Computed values

LaPO$_4$ (P2$_1$/c); vdW-DF2; lattice parameter along the a axis: 6.673 Å; unit-cell parameter b: 7.224 Å; cell length c: 8.462 Å; β: 126.46 deg; vs measured: a = 6.839, b = 7.075, c = 6.508 Å (monazite, P21/n setting, powder XRD, on the paper's own axes)
melilite-type Sr$_2$MgSi$_2$O$_7$; vdW-DF2; formation energy from the elements: -3.27 eV/atom; vs measured: formation enthalpy = -921.74 kcal/mol (298 K)
alpha-TeO$_2$, based on the r2SCAN crystal structure; G₀W₀@r²SCAN; computed VBM–CBM gap: 4.61 eV; vs measured: optical gap = 3.75 eV (α)
TlCr$_5$Se$_8$ (C2/m); optB88-vdW; mean atomic volume: 21.0 Å³/atom; vs measured: volume = 20.76 Å³/atom (diffraction)
berthierite (FeSb$_2$S$_4$) (Pnma); r²SCAN; computed E$_g$^dir: 0.66 eV
NaSb (P2$_1$/c); optB86b-vdW; lattice parameter along the a axis: 6.736 Å; unit-cell parameter b: 6.339 Å; cell length c: 12.395 Å; β: 117.03 deg; vs measured: a = 6.8, b = 6.34, c = 12.48 Å (experimental cell quoted from Crystal Structures 1, on the paper's own axes)
KAsSe$_2$ (Cc); vdW-DF3-opt2; lattice parameter along the a axis: 7.725 Å; unit-cell parameter b: 10.361 Å; cell length c: 12.686 Å; β: 108.90 deg
YMnO$_3$ (P6$_3$cm); revPBE; formation energy from the elements: -2.54 eV/atom
CrOCl (Pmmn); revPBE+D3; bulk modulus K: 44 GPa; vs measured: bulk modulus = 29 GPa (orthorhombic FeOCl-type layered ambient phase, single crystal, single-crystal x-ray diffraction in diamond anvil cell)
tetragonal zircon BiVO4 (I41/amd); HSEsol; mean atomic volume: 13.9 Å³/atom; vs measured: volume = 14.63 Å³/atom (diffraction)
TiS$_3$ (P2$_1$/m); B3LYP (remark: it relaxed far from the starting structure; without LO-TO splitting); highest Γ-point phonon frequency: 572 1/cm; vs measured: highest zone-centre phonon = 562 cm⁻¹ (298 K, Ag mode, Raman)
Rh2S3 (Pbcn); HSE; mean atomic volume: 15.5 Å³/atom; vs measured: volume = 15.54 Å³/atom (diffraction)
double perovskite Ba$_2$MgWO$_6$; GGA-PBEsol; lattice parameter along the a axis: 8.069 Å; vs measured: a = 8.098 Å
CsGdZnTe$_3$ (Cmcm); GGA-PBE; lattice parameter along the a axis: 4.471 Å; unit-cell parameter b: 17.322 Å; cell length c: 11.839 Å; vs measured: a = 4.416, b = 16.715, c = 11.699 Å (153 K, X-ray diffraction, on the paper's own axes)
thenardite-type Cd$_2$SiO$_4$; RPBE; shear modulus (isotropic average): 34.7 GPa; polycrystalline elastic modulus E: 92.4 GPa; isotropic Poisson ratio ν: 0.333; stiffness matrix element C11: 128 GPa; stiffness matrix element C12: 40.1 GPa; stiffness matrix element C13: 108 GPa
monoclinic ZnAs$_2$; r²SCAN; mean atomic volume: 23.3 Å³/atom; vs measured: volume = 23.29 Å³/atom (diffraction)
NaIn(TeO$_3$)$_2$ (Pbca); rev-vdW-DF2; lattice parameter along the a axis: 8.180 Å; unit-cell parameter b: 13.714 Å; cell length c: 10.767 Å; vs measured: a = 8.265, b = 13.568, c = 10.673 Å (298 K, diffraction, on the paper's own axes)
EuIn$_2$As$_2$ (P6$_3$/mmc); PBE0; computed E$_g$^dir: 0.34 eV; vs measured: EuIn2As2 (P63/mmc): band gap = 0.1 eV (doped, infrared interband onset)
γ-Ge$_3$N$_4$ (Fd-3m), based on the r2SCAN crystal structure; HSE06 with spin-orbit coupling; computed VBM–CBM gap: 3.42 eV
C15 LaRu$_2$; LAK; lattice parameter along the a axis: 7.907 Å; vs measured: a = 7.702 Å (experimental value quoted from Compton and Matthias)
In$_4$Se$_3$ (Pnnm); r²SCAN+D4; formation energy from the elements: -0.56 eV/atom
scheelite-type BaWO$_4$ (I4$_1$/a); revPBE+D3; static dielectric constant ε$_0$: 9.5; vs measured: static permittivity = 8.1 (scheelite, ceramic, at microwave frequency)
monoclinic LaVO$_4$; r²SCAN0; frequency of the highest optical mode at Γ with LO–TO splitting: 990 1/cm
zinc-blende InP (F-43m); GGA-PBE; computed VBM–CBM gap: 0.45 eV; vs measured: band gap = 1.35 eV (sphalerite, at Γ)
Cu3PS4 (Pmn21); GGA-PBEsol; lattice parameter along the a axis: 7.157 Å; unit-cell parameter b: 6.241 Å; cell length c: 5.991 Å; vs measured: a = 7.289, b = 6.334, c = 6.083 Å (single crystal, 296 K, single-crystal XRD, on the paper's own axes)
kyawthuite (BiSbO$_4$) (C2/c); PBE0 (remark: the highest of several in any direction); wavenumber of the LO mode at the zone centre: 775 1/cm
defect chalcopyrite ZnGa$_2$S$_4$; GGA-PBE; formation energy from the elements: -0.74 eV/atom
hcp Tb (P6$_3$/mmc); vdW-DF-cx (remark: 4f moments left out); spin contribution to the Tb magnetic moment: 0.00 μ_B; vs measured: ordered moment = 9.5 μB (hcp, for Tb, neutron diffraction)
CeCu2Si2 (I4/mmm); optB88-vdW (remark: in its own antiferromagnetic order); total magnetic moment per atom: 0.00 μB/atom
CsCl-type TlI (Pm-3m); AM05 (remark: too near zero to be told from an imaginary frequency; without LO-TO splitting); highest Γ-point phonon frequency: 17 1/cm; vs measured: zone-centre TO phonon = 52 cm⁻¹ (CsCl type)
LaOs$_4$Sb$_{12}$ (Im-3); DFT-LDA; lattice parameter along the a axis: 9.250 Å; vs measured: a = 9.308 Å
ferberite (FeWO$_4$); PBE+D3 (remark: D3 may have made this false); mean atomic volume: 11.2 Å³/atom; vs measured: volume = 11.13 Å³/atom (diffraction)